Q: What does r2SCAN give for a random alloy of Zn0.625Ni0.375O [P63mc] (remark: The cell didn't keep the structure that is given, since it was strained by 4%, so its values are those of a distorted form)?
A: The ΔHf is -1.33 eV/atom.

Task: estimate the r2SCAN result for CaNb₂O₄ [Pbcm, orthorhombic].
Answer: ΔHf -2.93 eV/atom

Task: estimate the r2SCAN result for a random alloy of HfSiGe [Cmcm].
Answer: ΔHf -0.51 eV/atom

Task: estimate the r2SCAN result for a random solid solution of SrGd₀.₅Y₁.₅O₄ [Pnma, orthorhombic].
Answer: ΔHf -3.60 eV/atom

Q: What does r2SCAN+rVV10 give for a random alloy of Cu2GeTe1.467Se1.533 [Imm2]?
A: The ΔHf is -0.18 eV/atom.

Q: What does r2SCAN+rVV10 give for a random alloy of Cd0.875Ti0.125S [P63mc]?
A: The ΔHf is -0.81 eV/atom.

Q: What does r2SCAN give for a random solid solution of AlP₀.₂₄₆As₀.₇₅₄ [F-43m, cubic]?
A: The ΔHf is -0.65 eV/atom.

Task: estimate the r2SCAN+U result for a random solid solution of LaV₀.₅Y₀.₅O₃ [Pnma, orthorhombic].
Answer: ΔHf -3.52 eV/atom

Q: What does r2SCAN give for a random solid solution of Si₀.₉₆₇Sn₀.₀₃₃ [Fd-3m, cubic]?
A: The ΔHf is 0.02 eV/atom.

Q: What does r2SCAN give for a random solid solution of SrHf₀.₅Sn₀.₅O₃ [I4/mcm, tetragonal] (remark: The cell didn't keep the structure that is given, since the atoms of one kind of site moved 0.32 Å together, so its values are those of a distorted form)?
A: The ΔHf is -3.07 eV/atom.

Task: estimate the r2SCAN result for ortho-II Ba₄Y₂Cu₆O₁₃.
Answer: ΔHf -2.09 eV/atom

Task: estimate the r2SCAN result for a random solid solution of La₀.₇₅Sr₀.₂₅Rh₂Ge₂ [I4/mmm, tetragonal].
Answer: ΔHf -0.94 eV/atom

Task: estimate the r2SCAN+rVV10 result for Ag2TeO3 [C2/m].
Answer: ΔHf -0.62 eV/atom

Q: What does r2SCAN+rVV10 give for a random solid solution of PbSe₀.₂₅₇Po₀.₇₄₃ [Fm-3m, cubic]?
A: The ΔHf is -0.40 eV/atom.

Task: estimate the r2SCAN result for La2CuS4 [P21/c].
Answer: ΔHf -1.90 eV/atom

Q: What does r2SCAN give for a random solid solution of V₃Si₀.₅Ir₀.₅ [Pm-3n, cubic]?
A: The ΔHf is -0.53 eV/atom.

Task: estimate the r2SCAN+rVV10 result for InSb₃S₆ [Cmc2₁, orthorhombic].
Answer: ΔHf -0.33 eV/atom

Task: estimate the r2SCAN+rVV10 result for Sb₂SeS₂ [Pnma, orthorhombic].
Answer: ΔHf -0.22 eV/atom

Task: estimate the r2SCAN+U result for a random solid solution of LaV₀.₇₅Fe₀.₂₅O₃ [P2₁/c, monoclinic].
Answer: ΔHf -3.15 eV/atom

Task: estimate the r2SCAN+rVV10 result for a random solid solution of Bi₁.₂₅As₀.₇₅S₃ [Pnma, orthorhombic].
Answer: ΔHf -0.33 eV/atom

Task: estimate the r2SCAN+rVV10 result for Ba₄S₃ [R-3m, rhombohedral].
Answer: ΔHf -2.06 eV/atom

Task: estimate the r2SCAN result for La₂Cu₂O₅ [C2/c, monoclinic].
Answer: ΔHf -2.37 eV/atom

Task: estimate the r2SCAN result for Ca₅Ge₄ [C2/m, monoclinic].
Answer: ΔHf -0.72 eV/atom

Task: estimate the r2SCAN+rVV10 result for BaSr₂Zn₂Si₂ [R-3m, rhombohedral].
Answer: ΔHf -0.43 eV/atom

Q: What does r2SCAN give for CaSi₂O₅ [P-1, triclinic]?
A: The ΔHf is -3.12 eV/atom.
Experiment gives it a formation enthalpy of -2483 kJ/mol (by high-temperature oxide melt calorimetry).

Q: What does r2SCAN+rVV10 give for BaIrGa [P4/nmm, tetragonal]?
A: The ΔHf is -0.53 eV/atom.

Task: estimate the r2SCAN result for delafossite CuAlO₂ [R-3m, rhombohedral].
Answer: ΔHf -2.29 eV/atom

Task: estimate the r2SCAN+rVV10 result for BiF3 [Imm2].
Answer: ΔHf -2.62 eV/atom
Measurements on BiF3 (phase not stated) find a formation enthalpy of -211 kcal/mol (298 K).

Task: estimate the r2SCAN result for a random solid solution of Ni₀.₇₅Ag₂.₂₅Pt [Pm-3m, cubic].
Answer: ΔHf 0.08 eV/atom

Task: estimate the r2SCAN+U result for Mn₂O(BO₃) [P2₁/c, monoclinic].
Answer: ΔHf -2.31 eV/atom

Task: estimate the r2SCAN+rVV10 result for YBiOS2 [P4/nmm].
Answer: ΔHf -1.96 eV/atom

Task: estimate the r2SCAN+rVV10 result for Sr₇CaN₃ [P3m1, trigonal].
Answer: ΔHf -0.58 eV/atom